PBE0@PBE gives ordered Sn<sub>0.1</sub>Si<sub>0.4</sub>Ge<sub>0.5</sub> (#8) a calculated minimum vertical band gap of 1.724 eV.

HSE06@PBE gives ordered In<sub>0.75</sub>Ga<sub>0.25</sub>Se<sub>0.75</sub>S<sub>0.25</sub> (#156) (+1.6% equibiaxial strain in (0001), other strain components zero) a calculated minimum vertical band gap of 0.764 eV.

B3LYP gives ordered Na<sub>0.5</sub>Li<sub>0.5</sub>GaSe<sub>2</sub> (#20) (+0.5% uniaxial deformation along [010]) a calculated minimum vertical band gap of 3.192 eV.

PBE+U gives 2H-silver cobaltite (#194) ((0001) biaxial strain, ε = +0.75%) a calculated minimum vertical band gap of 1.903 eV.

DFT (PBE) gives trisilicon tetranitride (Si<sub>3</sub>N<sub>4</sub>) (#220) (at the lattice parameters of Ge<sub>3</sub>N<sub>4</sub>) a calculated minimum vertical band gap of 2.583 eV. In the lab, unstrained Si3N4 (cubic spinel, Fd-3m) shows a band gap of 4.8 eV (powder, soft X-ray absorption and emission spectroscopy).

DFT (PBEsol) gives HfO2 (Pnma) (on the lattice of TiO2) a calculated minimum vertical band gap of 4.690 eV. Experimentally, unstrained HfO2 (monoclinic, P21/c) has a smallest direct gap of 5.61 eV (powder, 300 K, diffuse reflectance).

HSE06 hybrid DFT predicts that ordered W<sub>0.5</sub>Mo<sub>0.5</sub>SeTe (#187) (-2.25% equibiaxial strain in (0001), other strain components zero) has a calculated minimum vertical band gap of 1.211 eV.

PBE0@PBE gives LaLuAl<sub>2</sub>O<sub>6</sub> (#225) a calculated minimum vertical band gap of 5.710 eV.